{"compound": "BaSr3Au4Sn2", "space_group": "C2", "method": "DFT (LDA)", "remark": "doubtful: it includes the strain energy of another functional's geometry", "energy of mixing ΔE_mix (reference states: Ba₂Au₂Sn and Sr₂Au₂Sn, both in space group Immm) [meV per atom]": 6.507}
{"compound": "chalcopyrite ZnSiN₂", "system": "-1% biaxial strain in the (110) plane", "method": "DFT-PBEsol", "low-frequency dielectric constant": 9.5}
{"compound": "monoclinic HgPSeS₂", "space_group": "No. 12", "method": "PET-OMAD-S+D3(BJ) (machine-learned potential)", "lowest ω_opt(Γ) (< 0 if imaginary) [cm^-1]": -33.57}
{"compound": "hexagonal La₂PtPdP₂", "space_group": "No. 187", "system": "+2% biaxial strain in the (0001) plane", "method": "PET-OMat-S (machine-learned potential)", "remark": "without LO-TO splitting", "highest optical phonon frequency at Γ [cm^-1]": 236}
{"compound": "tetragonal Mg₄RhNi", "space_group": "No. 97", "method": "OFR2", "theoretical bandgap [eV]": 0.00}
{"compound": "monoclinic ordered Cd₀.₂₅Zn₀.₇₅Se", "space_group": "No. 6", "system": "on the lattice of MgZn3Se4", "method": "DFT-HSE06", "theoretical bandgap [eV]": 2.17, "expt.": "Cd0.25Zn0.75Se (alloy, F-43m): band gap 2.46 eV (film, 15 K, photoluminescence)"}
{"compound": "Cu3Au-type Pt₃In", "method": "rev-vdW-DF2", "near-Fermi-level density of states (DOS, window half-width ≈ 0.2 eV) [states/eV per atom]": 0.785, "avg. Fermi velocity v_F [10⁵ m/s]": 3.871}
{"compound": "Ti3Ge2Si4", "space_group": "C222", "method": "SevenNet-l3i5 (machine-learned potential)", "V/N [Å3/atom]": 14.8}